Formula	Space group	System	Theory	Remark	Calculated band gap [eV]	experiment
tetragonal MgBeSi2As4	No. 82	-	hybrid DFT (HSE06)	-	1.78	-
AuAlTe2	I-42d	-	HSE06 with spin-orbit coupling	-	1.02	-
tetragonal Mg2SnGeN4	No. 82	-	hybrid DFT (HSE06)	-	2.96	-
rhombohedral ZnNiF6	No. 148	-	DD-RSH-CAM with spin-orbit coupling	-	6.24	-
Cs2Cu2ThS4	C2/m	-	hybrid DFT (HSE06)	-	2.10	-
tetragonal TiVGe	No. 129	-	DFT (r2SCAN)	-	0.00	-
monoclinic Al8O7Cl8	No. 11	-	hybrid DFT (HSE06)	-	2.45	-
orthorhombic Mg3WN4	No. 62	-	hybrid DFT (HSE06)	-	4.41	-
trigonal Na2PdC2	No. 164	-	hybrid DFT (HSE06)	-	1.46	smallest direct gap 2.09 eV (powder, diffuse reflectance)
BaSi7P10	P1	-	hybrid DFT (HSE06)	-	1.33	-
trigonal Ti6C5Sb	No. 164	-	DFT (r2SCAN)	-	0.00	-
orthorhombic Lu2BeO4	No. 62	-	hybrid DFT (HSE06)	-	5.46	-
Rh3GaTe	P4/nmm	-	DFT (r2SCAN)	-	0.00	-
corundum-type In2O3	No. 167	-	DFT (r2SCAN)	-	1.79	optical gap 3.7 eV (corundum (α))
orthorhombic Cs2WO(O2)F4	No. 36	-	r²SCAN+rVV10	-	3.66	-
orthorhombic BiAsTe3	No. 43	-	G0W0 with spin-orbit coupling	-	0.42	-
monoclinic NaAgGa2O4	No. 7	-	hybrid DFT (HSE06)	-	2.60	-
orthorhombic BaCaMg2Nb2N6	No. 59	-	hybrid DFT (HSE06)	-	1.83	-
LaO(NO3)	P-62m	-	DFT (r2SCAN)	-	2.23	-
tetragonal LiIn2Al2As3Se2	No. 119	-	HSE06 with spin-orbit coupling	-	1.72	-
orthorhombic Al2ZrO5	No. 63	-	DFT (r2SCAN)	-	5.33	-
monoclinic Ag2CdSiTe3Se	No. 8	-	HSE06+D3	-	1.26	-
trigonal C8H	No. 164	-	hybrid DFT (HSE06)	-	4.80	-
triclinic As6S5	No. 1	-	DD-r²SCANH with spin-orbit coupling	-	2.59	-
triclinic Cu2Zn2Ge3I12	No. 2	-	r²SCAN+rVV10	-	1.82	-
cubic Na3TeF	No. 221	-	DFT (r2SCAN)	-	3.02	-
Pd2Se3	P21/m	no spin	r²SCAN+rVV10	-	0.15	-
monoclinic GdCuHg7Zn7Se8S8	No. 8	-	r²SCANh	-	0.74	-
orthorhombic Mg2GaGe2P5	No. 20	-	hybrid DFT (HSE06)	-	2.08	-
Ba5Ag6C32	P-31m	-	r²SCAN+rVV10	-	0.00	-
W3SeS5	C2/m	-	HSE06+D3	-	1.21	-
orthorhombic La5Nd3O12	No. 24	-	hybrid DFT (HSE06)	4f levels left out	4.81	-